Simulation summary

With SevenNet-l3i5 (machine-learned potential), we obtain for monoclinic ordered In0.6Ga0.4Sb (space group C2) a bulk modulus B of 34 GPa. With DD-r2SCANH, we obtain for KTl2TaSe4 (space group I-42m) a calculated band-gap energy of 3.07 eV. Calculations on trigonal ordered CaI1.5Br0.5 (space group P-3m1) with r2SCAN-L yield a volume per atom of 35.3 Å3/atom. Calculations on monoclinic C2H6Mg (space group P21/c) with HSE06+D3 yield a calculated lowest direct band-gap energy E_dir of 4.882 eV and a directionally averaged hole effective mass (harmonic mean) of 1.905 m_0. With r2SCAN, we obtain for tetragonal CdF6Hf (space group P4/mmm) (-2.25% equibiaxial strain in (001), other strain components zero) (remark: doubtful: differences from other cells or methods may come from unequal k-meshes, smearings or other settings) a 589 nm reflectivity of 2.564 %, an index of refraction n for 589 nm light of 1.381 and a 589 nm extinction coefficient of 0.003. With PBEsol+D3, we obtain for C14H4Cl6N4 (space group P-1) an E_form of -0.02 eV atom⁻¹. With PBEsol, we obtain for tetragonal CCo2LiRh (space group P4/mmm) a net magnetic moment μ of 0.38 μ_B/atom. With WC, we obtain for InAuSb (space group F-43m) a volume per atom of 24.8 Å3/atom. With r2SCAN, we obtain for monoclinic HfO5W (space group Cm) an E_form of -2.87 eV atom⁻¹. Calculations on Sr2CrSbO6 (space group C2/m) (spins 120° spiral) with LDA yield a maximum site-projected spin moment of 2.584 Bohr magnetons and a total energy with respect to the solution started from parallel spins of 30.51 meV per Cr atom. When Sr2CrSbO6 (P-1) is measured, the ordered moment is 2.368 μB (for Cr, 2 K, neutron powder diffraction). With PBEsol, we obtain for hexagonal GaNiTa (space group P-62m) a volume per atom of 13.9 Å3/atom. Calculations on rhombohedral ordered NaCdP0.5Sb0.5 (space group R3m) with PET-OMat-S (machine-learned potential) yield a lowest ω_opt(Γ) (< 0 if imaginary) of 51.49 cm⁻¹. Calculations on Pb2CdSnSe2S2 (space group Pm) with PET-MAD-S 1.6 (machine-learned potential) yield a volume per atom of 25.9 Å3/atom. Calculations on orthorhombic CuGe6Y2 (space group Amm2) with r2SCAN-L yield a calculated band-gap energy of 0.00 eV. With PBEsol, we obtain for monoclinic BiGeIn (space group Cm) an E_form of 0.12 eV atom⁻¹. Calculations on rhombohedral ordered AlAs0.75Sb0.25 (space group R3m) (uniaxially strained by +2% along [0001], zero transverse strain) with HSEsol yield a calculated band-gap energy of 1.12 eV.